VRh₅, slab cut parallel to the (010) plane, about 11 Å thick, with palladium in place of the outermost rhodium by DFT-r2SCAN -> density of electronic states g(E) within roughly 0.2 eV on either side of the Fermi level 1.015 states/eV per atom
TaTi₂O₆ (P4₂/mnm), (001) surface, 8.9 Å thin film by HSEsol -> total magnetic moment per atom 0.11 μB/atom
tetragonal BaO₂ (I4/mmm), substitutional Be on the O site (Be_O), 1/32 substitution by r2SCAN+rVV10 -> energy of substitution 3.11 eV
PtNi₂Ga (I-4m2), (100) surface, 5.6 Å thin film by DFT-HSE06 -> density of electronic states g(E) within roughly 0.2 eV on either side of the Fermi level 0.482 states/eV per atom
Ga₂BN₂As (Imm2) by DFT-r2SCAN -> calculated E_gap 0.99 eV
La₆Li₆BiSb₇ (R3) by MACE-MPA-0 (machine-learned potential) -> average volume per atom 25.9 Å^3/atom
Mg2Pt4Pd2B (I4/mmm) by DFT-HSE06 (remark: doubtful: it includes the strain energy of another functional's geometry) -> formation energy from the elements -0.81 eV atom⁻¹
CsIBr₂ (R-3m), (10-10) surface, 3.7 Å thin film by DFT (LDA) (remark: doubtful: it includes the strain energy of another functional's geometry) -> surface energy per unit area 0.13 J/m2
TiMoAlN (P-3m1), neutral Ti antisite on the Mo site (Ti_Mo), 32-atom supercell, referenced to the pure elements by DFT-PBEsol -> formation energy E_f -2.43 eV
SrCaAu3Ag (C2) by PET-OMat-S (machine-learned potential) (remark: doubtful: the cell and its end members may not have kept one structure) -> mixing enthalpy with respect to Fmmm Sr₂Au₃Ag and Fmmm Ca₂Au₃Ag 4.592 meV atom⁻¹
MoNi2Al (P4/mmm) by PBEsol+DMFT -> calculated E_gap 0.00 eV
TiMn₂O₆ (P-31m) by DFT-PBEsol (remark: not the ground state; doubtful) -> electron effective mass 2.63 m_e
W₂TiSiC₄ (P3m1), substitutional B on the C site (B_C) (next to 4 W), 1/16 substitution by DFT-PBEsol (remark: doubtful: the average over energy may be far from the value at the Fermi level itself, and can even change the other way) -> density of electronic states g(E) within roughly 0.4 eV on either side of the Fermi level 0.392 states/eV per atom
Mg₆Ir (Cmcm) by DFT-HSE06 -> density of electronic states g(E) within roughly 0.4 eV on either side of the Fermi level 0.378 states/eV per atom
Mn₂Ga₂Sn (P-3m1), (0001) surface, 5.0 Å thin film by DFT-PBEsol -> average nearest-neighbour interatomic distance 2.630 angstrom, film thickness (nucleus to nucleus) 3.646 angstrom, smallest interatomic separation 2.601 angstrom
Ba₈Cu₅AuZn₂ (Fmm2) by AM05 (remark: doubtful: it includes the strain energy of another functional's geometry) -> formation energy from the elements 0.01 eV atom⁻¹
Fe₅Co₃PtNi (P4mm) by DFT-r2SCAN -> density of electronic states g(E) within roughly 0.2 eV on either side of the Fermi level 0.568 states/eV per atom, DOS spin polarization near EF -55.88 %, largest on-site spin moment 3.261 μB
Y₂Pt₄Ga₃Si (C222) by DFT-HSE06 -> density of electronic states g(E) within roughly 0.4 eV on either side of the Fermi level 0.308 states/eV per atom
Hg₁₅BiO₁₆ (Cm) by optB88-vdW -> calculated widest gap in the density of states around EF 0.674 eV, calculated E_gap (HOMO-LUMO) 0.000 eV
Sr₈In₂P (P-1), neutral In self-interstitial (Inᵢ), 33-atom supercell, referenced to the pure elements by DFT-HSE06 (remark: doubtful: it includes the strain energy of another functional's geometry) -> formation energy E_f -0.56 eV
ilmenite-type ZnTiO3 (R-3), Ir substituting for Ti, 12.5% Ir by mBJ -> total magnetic moment per cell 1 μB, largest on-site spin moment 0.781 μB
LaIrSiP (P4/nmm) by DFT-r2SCAN -> density of electronic states g(E) within roughly 0.4 eV on either side of the Fermi level 0.316 states/eV per atom
LaYGa₂ (I4/mmm) by LDA (VWN) -> density of electronic states g(E) within roughly 0.4 eV on either side of the Fermi level 0.601 states/eV per atom
Sc₂IrCu (Fm-3m), substitutional W on the Sc site (W_Sc), 1/16 substitution by DFT-r2SCAN -> energy of substitution 2.44 eV
Sc₈TeSe₇ (C2/m) by DFT-r2SCAN -> formation energy from the elements -1.75 eV atom⁻¹
stannite Cu₂CdGeSe₄ (I-42m), substitutional Rh on the Cd site (Rh_Cd), 1/5 substitution by DFT-HSE06 (remark: doubtful: a hybrid seldom loses a moment, so this one has probably kept a false state from its start) -> calculated widest gap in the density of states around EF 0.525 eV, calculated E_gap (HOMO-LUMO) 0.000 eV, total magnetic moment per cell 0.000 μB, largest on-site spin moment 0.000 μB; vs expt.: undoped Cu2CdGeSe4 (α, stannite type, I-42m): band gap = 1.2 eV
Sc₂SbSe (Pnma) by DFT-HSE06 -> density of electronic states g(E) within roughly 0.4 eV on either side of the Fermi level 0.379 states/eV per atom
AgCuNiSn (Ama2), (010) surface, 4.5 Å film by HSEsol -> work function φ 4.61 eV
post-perovskite MgGeO₃ (Cmcm) by DFT-HSE06 -> calculated widest gap in the density of states around EF 4.714 eV, calculated E_gap (HOMO-LUMO) 4.714 eV; vs expt.: MgGeO3 (Pbca): optical gap = 5.68 eV (polycrystal, 295 K, diffuse reflectance)
K2AgAuSeS (Cm) by DFT-r2SCAN -> isotropic aggregate VS 1.859 km/s, θD from elastic constants 206.0 K
TeAsI (P2₁/m), isolated sheet, number of layers: 2 by r2SCAN+D3(BJ) -> conduction band minimum below the vacuum level 4.41 eV
SrCuAsF (P4/nmm), (100) surface, 10.2 Å film by MS1 (remark: doubtful: it includes the strain energy of another functional's geometry) -> surface energy per unit area 0.64 J/m2